HSE06 predicts that CoPdO2 delafossite (+2.4% biaxial strain in the (0001) plane) has a volume per atom of 10.5 A^3/atom.
MACE-MPA-0+D3(BJ) (machine-learned potential) predicts that monoclinic ordered Cd0.25Hg0.25Zn0.5Te0.75Se0.25 in Cm, #8 has a volume per atom of 30.2 A^3/atom.
PBEsol gives tetragonal V3Ta2HfC6 in P4mm, #99 a volume per atom of 10.2 A^3/atom.
When unstrained Ti3La4O12 (R-3) is measured, the volume is 12.33 Å³/atom (diffraction). PET-OMAD-S (machine-learned potential) gives rhombohedral Ti3La4O12 in R-3, #148 (+1.5% biaxial strain in the (0001) plane) (remark: doubtful: the cells may differ in a second way, such as a distortion that only some of them made, so their differences needn't come from the stated change) a volume per atom of 12.6 A^3/atom.
Experimentally, WS2 (R3m) has a volume of 17.74 Å³/atom (diffraction). rVV10 gives 3R-WS2 in R3m, #160 a volume per atom of 18.6 A^3/atom.
PBEsol gives orthorhombic LuLaO3 (-1% uniaxial strain along [100]) a volume per atom of 14.3 A^3/atom.
PBEsol predicts that monoclinic ordered Cd2Sn0.5Ge0.5O4 in C2/m, #12 (+1.5% biaxial strain in the (010) plane) has a volume per atom of 13.5 A^3/atom.
MACE-MPA-0 (machine-learned potential) predicts that cubic RbCsSiH6 in F-43m, #216 has a volume per atom of 16.6 A^3/atom.
rev-vdW-DF2 predicts that Cs5CuSbAs in R3m has a volume per atom of 42.3 A^3/atom.
BEEF-vdW predicts that trigonal InCaGe in P3m1, #156 has a volume per atom of 27.3 A^3/atom.
HISS+SOC gives tetragonal La2SrS2F4 in I4/mmm, #139 (-1% biaxial strain in the (001) plane) a volume per atom of 17.8 A^3/atom.
SG4 gives Ta2Nb7 in C2/m a volume per atom of 17.6 A^3/atom.
PBEsol predicts that hexagonal CaSrNCl in P-6m2, #187 has a volume per atom of 20.4 A^3/atom.
LDA gives α-CO (at 0.5 GPa) a volume per atom of 15.1 A^3/atom.
Measurements on unstrained Ag3PS4 (Pmn21) find a volume of 21.32 Å³/atom (diffraction). HSE06 gives cubic Ag3PS4 in P-43m, #215 (+1.5% biaxial strain in the (111) plane) a volume per atom of 22.5 A^3/atom.
r2SCAN predicts that tetragonal ZnAu2Ni in P4mm, #99 has a volume per atom of 14.6 A^3/atom.
When unstrained MgCu2SiS4 (Pmn21) is measured, the volume is 18.83 Å³/atom (293 K, diffraction). SevenNet-l3i5 (machine-learned potential) gives MgCu2SiS4 in Pmn21 (-1.2% biaxial strain in the (010) plane) a volume per atom of 18.8 A^3/atom.
r2SCAN gives rhombohedral ordered Mo0.25W0.75Se3 in R-3, #148 a volume per atom of 22.3 A^3/atom.
SCAN predicts that tetragonal InTaHf2C in P4/mmm, #123 has a volume per atom of 17.3 A^3/atom.
As measured, unstrained SnCa3O (Pm-3m) has a volume of 22.59 Å³/atom (diffraction). rSCAN gives antiperovskite SnCa3O in Pm-3m, #221 (-0.75% biaxial strain in the (111) plane) a volume per atom of 22.1 A^3/atom.
SevenNet-l3i5 (machine-learned potential) gives tetragonal Rh3Mo2Mg in P4/mmm, #123 a volume per atom of 15.2 A^3/atom.
When InNb3 (Pm-3n) at ambient pressure is measured, the volume is 18.64 Å³/atom (diffraction). r2SCAN+SOC gives beta-W-type InNb3 (at 12 GPa) a volume per atom of 17.5 A^3/atom.
r2SCAN predicts that hexagonal NiTi6As2 in P-62m, #189 has a volume per atom of 15.5 A^3/atom.
HSEsol+SOC predicts that trigonal Sn2Au2MgSr in P-3m1, #164 has a volume per atom of 23.2 A^3/atom.